Calculated properties

Crystal  Space group  Case  Method  Atomic volume [Å3/atom]  measured
Nb₃Ru₄Ag  I4/mmm, tetragonal  -  r²SCAN+SOC  16  -
dialuminum triselenide (Al₂Se₃)  R3̄, rhombohedral  -  r²SCAN  21  Al2Se3 (Cc): volume 24.63 Å³/atom (diffraction)
Zr₂GaP  Cmcm, orthorhombic  -  PET-OMat-S (machine-learned potential)  19  -
ordered Mg₀.₅Zn₀.₅Se₀.₃₇₅S₀.₆₂₅  P1, triclinic  -  PET-OMat-S+D3(BJ) (machine-learned potential)  22  -
Cs₂GeCl₅I  I4mm, tetragonal  -  r²SCAN+D3(BJ)  32  -
lanthanum aluminum oxide (LaAlO₃)  Imma, orthorhombic  -  SevenNet-0 (machine-learned potential)  11  LaAlO3 (Pm-3m): volume 11.08 Å³/atom (diffraction)
Ag2ScAlO4  P-6m2  2 + 2 superlattice  PBEsol  12  -
Rh₅Zn  Cmmm, orthorhombic  -  PBEsol  13  -
Al2Si  P-3m1  -  HSE06+D3(BJ)  18  -
BiSbSTeSe  Cm, monoclinic  -  r²SCAN+D3(BJ)  29  -
rock-salt zinc monoxide  -  under uniaxial strain of -0.5% in the [111] direction  PBEsol  10  unstrained ZnO (P63mc): volume 11.90 Å³/atom (293 K, diffraction)
HfMn₃CuZn  R3m, rhombohedral  -  HSE03+SOC  13  -
Ta₅Pt₃  Cmmm, orthorhombic  -  r²SCAN+SOC  17  -
Ca₃ZnO₄  Pm3̄m, cubic  -  AM05  13  -
CsPO3  Immm  -  PBEsol+D3(BJ)  20  -
SrGa₂P₂  R3̄m, rhombohedral  -  HSE06  22  -